DFT results

With PET-OMAD-S (machine-learned potential), we obtain for rock-salt NaCl [Fm-3m] (at 4 GPa) an isotropic shear modulus μ (Hill approximation) of 20.47 GPa, an aggregate Young's modulus Y (VRH) of 53.04 GPa, a C11 of 96.10 GPa, a C12 of 16.81 GPa, a C44 of 12.71 GPa and a polycrystalline Poisson's ratio ν (Hill average) of 0.296. Experimentally, NaCl (Fm-3m) at ambient pressure has a shear modulus of 14.71 GPa (300 K) and a Young's modulus of 40 GPa (polycrystal, hot forged). Experimentally, NaCl (cubic, Fm-3m) at ambient pressure has a C11 of 48.7 GPa (single crystal, 298 K) and a C12 of 12.8 GPa (single crystal, 298 K, adiabatic). Experimentally, NaCl (halite, Fm-3m) at ambient pressure has a C44 of 12.8 GPa (single crystal, 298 K) and a Poisson's ratio of 0.24.

Calculations on SSiZr [P4/nmm] with PET-OMAD-S (machine-learned potential) yield an isotropic shear modulus μ (Hill approximation) of 84.36 GPa, an aggregate Young's modulus Y (VRH) of 208.2 GPa, a C11 of 240.2 GPa, a C12 of 93.51 GPa, a C13 of 73.87 GPa and a C33 of 216.2 GPa.

Calculations on YSc2InN4 [Cmmm] with PET-OMAD-S+D3(BJ) (machine-learned potential) yield an isotropic shear modulus μ (Hill approximation) of 123.2 GPa, an aggregate Young's modulus Y (VRH) of 305.0 GPa, a polycrystalline Poisson's ratio ν (Hill average) of 0.238, a longitudinal wave velocity of the polycrystalline aggregate of 7.704 km/s, a transverse wave speed c_T in a polycrystalline solid of 4.519 km/s and an elastic Debye temperature θ_D of 650.9 K.

With PBEsol, we obtain for cubic AsGa (at 3 GPa) an isotropic shear modulus μ (Hill approximation) of 44.41 GPa, an aggregate Young's modulus Y (VRH) of 113.1 GPa, a C11 of 123.2 GPa, a C12 of 62.95 GPa and a C44 of 57.61 GPa. Experimentally, AsGa (F-43m) at ambient pressure has a shear modulus of 46.6 GPa and a Young's modulus of 116 GPa. Experimentally, AsGa (cubic, F-43m) at ambient pressure has a C12 of 53.4 GPa (298 K). Experimentally, AsGa (zinc blende, F-43m) at ambient pressure has a C11 of 118.8 GPa. Experimentally, AsGa (zincblende, F-43m) at ambient pressure has a C44 of 59.4 GPa (single crystal, pure).

With PET-OMAD-S (machine-learned potential), we obtain for K3Sb [P63/mmc] an isotropic shear modulus μ (Hill approximation) of 6.46 GPa, an aggregate Young's modulus Y (VRH) of 16.50 GPa, a C11 of 23.85 GPa, a C12 of 10.70 GPa, a C13 of 3.74 GPa and a C33 of 27.23 GPa.

With PET-OMAD-S (machine-learned potential), we obtain for KLi2Sb [Fm-3m] an isotropic shear modulus μ (Hill approximation) of 14.89 GPa, an aggregate Young's modulus Y (VRH) of 37.45 GPa, a C11 of 55.13 GPa, a C12 of 11.08 GPa, a C44 of 11.40 GPa and a polycrystalline Poisson's ratio ν (Hill average) of 0.258.

Calculations on cubic BaF2 [Fm-3m] with PBEsol yield an isotropic shear modulus μ (Hill approximation) of 25.95 GPa, an aggregate Young's modulus Y (VRH) of 68.41 GPa, a C11 of 96.71 GPa, a C12 of 45.53 GPa, a C44 of 26.20 GPa and a polycrystalline Poisson's ratio ν (Hill average) of 0.318. Experimentally, it has a shear modulus of 25 GPa (cubic, 293 K, polycrystal average from single-crystal data), a Young's modulus of 65 GPa, a C11 of 90.7 GPa (frankdicksonite, single crystal, 298 K), a C12 of 41.57 GPa (single crystal, 298 K), a C44 of 25.35 GPa (fluorite, single crystal, 300 K, ultrasonic) and a Poisson's ratio of 0.31 (fluorite).

With MACE-MPA-0 (machine-learned potential), we obtain for CuNiSn [I4mm] an isotropic shear modulus μ (Hill approximation) of 35.05 GPa, an aggregate Young's modulus Y (VRH) of 95.58 GPa, a C11 of 127.3 GPa, a C12 of 104.7 GPa, a C13 of 93.77 GPa and a C33 of 244.8 GPa.

With GFN1-xTB (tight binding), we obtain for Ti3InN4 [Pm-3m] an isotropic shear modulus μ (Hill approximation) of 136.4 GPa, an aggregate Young's modulus Y (VRH) of 342.7 GPa, a highest Gamma-point phonon wavenumber of the calculated cell of 728.2 1/cm, a polycrystalline Poisson's ratio ν (Hill average) of 0.257, a longitudinal wave velocity of the polycrystalline aggregate of 7.375 km/s and a transverse wave speed c_T in a polycrystalline solid of 4.221 km/s.

Calculations on In4PSb3 [P-43m] with PBEsol yield an isotropic shear modulus μ (Hill approximation) of 22.42 GPa, an aggregate Young's modulus Y (VRH) of 58.11 GPa, a highest Gamma-point phonon wavenumber of the calculated cell of 274.0 1/cm, an excess enthalpy over a mechanical mixture of F-43m InP and F-43m InSb of 33.27 meV/atom, a polycrystalline Poisson's ratio ν (Hill average) of 0.296 and an empirically estimated Vickers hardness of 3.386 GPa.

Calculations on RhPtNiAl3 [P4mm] with PET-OMat-S (machine-learned potential) yield an isotropic shear modulus μ (Hill approximation) of 56.35 GPa, an aggregate Young's modulus Y (VRH) of 152.7 GPa, a C11 of 216.4 GPa, a C12 of 143.8 GPa, a C13 of 163.6 GPa and a C33 of 202.2 GPa.

With PET-OMAD-S (machine-learned potential), we obtain for Hf3Ni4Sn4Zr [P-43m] an isotropic shear modulus μ (Hill approximation) of 70.33 GPa, an aggregate Young's modulus Y (VRH) of 177.6 GPa, a highest Gamma-point phonon wavenumber of the calculated cell of 236.0 1/cm, an excess enthalpy over a mechanical mixture of F-43m HfNiSn and F-43m ZrNiSn of -0.446 meV/atom, a polycrystalline Poisson's ratio ν (Hill average) of 0.263 and a longitudinal wave velocity of the polycrystalline aggregate of 4.668 km/s.